DFT results

Formula	Symmetry	System	experiment	Theory	Remark	Result
Ti3GaN	Cmcm, orthorhombic	-	-	HSE06	-	calculated band gap Eg 0.00 eV
tin antimonide	Pmna, orthorhombic	-	SnSb (Fm-3m): volume = 28.79 Å³/atom (diffraction)	N12	-	mean atomic volume 27.1 Å^3/atom
ordered Mg0.5Zn0.5CuO2	Pmm2, orthorhombic	Pmm2-type order, 67% pairs of dissimilar atoms	-	r²SCAN	-	electronic DOS in a window of about ±0.4 eV centered on the Fermi energy 0.363 states/eV per atom; energy per atom referenced to the Pmm2-ordered phase with 100% unlike pairs 30.92 meV/atom
Cs3KRb2O6	Imm2, orthorhombic	-1.2% (001) biaxial strain	-	N12	-	average electron effective mass 0.67 m0
La3GeN2	I4/mmm, tetragonal	-	-	M06-SX	-	calculated band gap Eg 0.00 eV
HfTiVSe6	Cm, monoclinic	-	-	BEEF-vdW	-	electronic DOS in a window of about ±0.2 eV centered on the Fermi energy 0.486 states/eV per atom; spin polarization near EF 77.28 %; largest local magnetic moment (spin contribution) 1.268 Bohr magnetons
Ni3Pd	I4/mmm, tetragonal	-	-	r²SCAN	-	minimum optical phonon frequency ω_min at the Γ point (imaginary modes negative) 115.2 cm-1
GeBi2Te4	R-3m	R-3m order with 20% unlike pairs	GeBi2Te4 (trigonal, R-3m): density = 7.512 g/cm³ (X-ray density)	r2SCAN+rVV10	-	ρ_calc 7.259 g/cc; nearest-neighbor distance averaged over all atoms 3.020 Å; lattice parameter a 4.320 Å; c lattice constant 85.02 Å
CdI2-type titanium(IV) telluride	-	-1% [11-20] uniaxial strain	-	r2SCAN+rVV10	-	electronic DOS in a window of about ±0.2 eV centered on the Fermi energy 0.420 states/eV per atom; ⟨vF⟩ 4.139 10⁵ m/s
La6As3PSe2	C2/m, monoclinic	-	-	r2SCAN+SOC	-	electronic DOS in a window of about ±0.4 eV centered on the Fermi energy 0.316 states/eV per atom
C4H9N5	C2/c, monoclinic	-0.5% (001) biaxial strain	-	r2SCAN+D3(BJ)	-	average electron effective mass 3.96 m0
CrSCl	Pmmn	-0.5% biaxial strain in the (001) plane	-	rev-vdW-DF2	-	calculated band gap Eg 0.31 eV
HfMnRhCo	F-43m	-	-	PBEsol+DMFT	-	calculated band gap Eg 0.00 eV
ordered Ta0.5Nb0.5Pt4	Cmmm, orthorhombic	-	-	PBEsol	-	mean atomic volume 15.4 Å^3/atom
MgSnCl6	R-3, rhombohedral	-	-	HSE06	doubtful: two programs disagree under PBEsol	ν (Hill average) 0.201
CCl3F3Si	C2/m, monoclinic	at 2 gigapascals	-	LDA	-	average electron effective mass 1.59 m0
MoAs2	C2/m	+1% biaxial strain in the (010) plane	unstrained MoAs2 (C2): volume = 16.77 Å³/atom (diffraction)	PET-MAD-S 1.6 (machine-learned potential)	-	mean atomic volume 17.4 Å^3/atom
BaSrAgBi	F-43m	-	-	PET-OMAD-S (machine-learned potential)	-	G_Hill 17.39 GPa; E_VRH 44.07 GPa; C11 58.87 GPa; C12 17.83 GPa; C44 15.57 GPa; ν (Hill average) 0.267
Ta4FeIr3	I4/mmm, tetragonal	in the unit cell of Hf4FeIr3	-	PBEsol	-	nearest-neighbor distance averaged over all atoms 2.666 Å; mean distance d_avg of the 14 nearest atoms from the Ta site 2.980 Å
Cs2LiCrH6	P-3m1, trigonal	-	-	mTASK	-	magnetic moment per atom 0.30 μB/atom
AuCuF6	R-3, rhombohedral	-	-	SevenNet-l3i5 (machine-learned potential)	-	bulk modulus B0 24 GPa
LaGaH4F2	I4/mmm	-	-	vdW-DF	-	mean atomic volume 18.0 Å^3/atom
Hf3S5Se	Cm, monoclinic	-	-	HLE17	doubtful	average electron effective mass 0.69 m0
B8 beryllium selenide	-	at 2 gigapascals	BeSe (zincblende, F-43m) at ambient pressure: smallest direct gap = 5.5 eV (direct gap at zone centre)	HISS	-	calculated lowest direct bandgap 3.767 eV; mh* (harmonic average over directions) 0.370 m0
YScAl4N6	Pm, monoclinic	-	-	GLLB-SC	-	calculated lowest direct bandgap 3.026 eV
ordered LuSe0.8S0.2	I4/mmm, tetragonal	-1% (001) biaxial strain	-	r²SCAN	-	electronic DOS in a window of about ±0.2 eV centered on the Fermi energy 0.329 states/eV per atom; ⟨σ∥⟩ (tension positive) -2.099 GPa
ScHfZr6	P-6m2, hexagonal	-	-	PET-OMat-S (machine-learned potential)	-	bulk modulus B0 88 GPa
CsUTiTe5	Pmma	+0.8% biaxial strain in the (001) plane	-	HSE06	-	magnetic moment per atom 0.28 μB/atom
C11H20N2Te3	P1, triclinic	-	-	optPBE-vdW	doubtful: it includes the strain energy of another functional's geometry	ΔHf -0.01 eV/atom
In2Si5	R-3m	-	-	PET-OMat-S (machine-learned potential)	-	ΔHf 0.40 eV/atom
SrPtIn	Pnma, orthorhombic	-	-	r²SCAN	-	electronic DOS in a window of about ±0.4 eV centered on the Fermi energy 0.494 states/eV per atom
K3TaSeTe3	Cm, monoclinic	Cm-type order, 44% pairs of dissimilar atoms	-	PBEsol	-	ΔHf -0.80 eV/atom